Simulation summary

At the DFT-r2SCAN level, Cs2CrO4 in P21/m shows a ΔE$_{f}$ of -2.1 eV per atom. Measurements on Cs2CrO4 (Pnma) find a formation enthalpy of -1430 kJ/mol (298 K, thermochemical tables). According to DFT-HSE06, orthorhombic zinc silicon nitride has a ΔE$_{f}$ of -0.9 eV per atom. According to DFT-r2SCAN, PtCu$_{2}$S$_{6}$ in Pnnm has a ΔE$_{f}$ of -0.2 eV per atom. According to DFT-PBE, VEuN$_{2}$ in R$\bar{3}$m has a ΔE$_{f}$ of -0.9 eV per atom. According to r²SCAN+U, Co$_{3}$LiO$_{5}$ in Cmcm has a ΔE$_{f}$ of -1.3 eV per atom. According to r²SCAN+rVV10, NaYCu2O4 in P21/m has a ΔE$_{f}$ of -1.9 eV per atom. According to DFT-r2SCAN, SrLaMgRuO6 in R3 has a ΔE$_{f}$ of -2.7 eV per atom. According to DFT-PBE, HfPbF$_{6}$ in R$\bar{3}$ has a ΔE$_{f}$ of -3.2 eV per atom. At the r²SCAN+rVV10 level, TlNi$_{2}$Ti$_{4}$ in I4/mmm shows a ΔE$_{f}$ of -0.2 eV per atom. At the DFT-PBE level, CrMnLiF$_{6}$ in Immm shows a ΔE$_{f}$ of -2.6 eV per atom. According to DFT-r2SCAN, Ba2CuIrO6 in I4/mmm has a ΔE$_{f}$ of -1.8 eV per atom. According to r²SCAN+D4, S$_{3}$O$_{3}$F$_{10}$ in P1 has a ΔE$_{f}$ of -1.7 eV per atom. According to DFT-r2SCAN, BaCaMgTe3 in Cmcm has a ΔE$_{f}$ of -1.7 eV per atom. At the r²SCAN+U level, Mn$_{2}$Ca$_{2}$O$_{5}$ in Pbam shows a ΔE$_{f}$ of -2.6 eV per atom. According to DFT-r2SCAN, AlLa$_{2}$O$_{3}$N in I4mm has a ΔE$_{f}$ of -3.1 eV per atom. According to r²SCAN+rVV10, gadolinium oxyhydroxide in Pmn2$_{1}$ has a ΔE$_{f}$ of -2.8 eV per atom.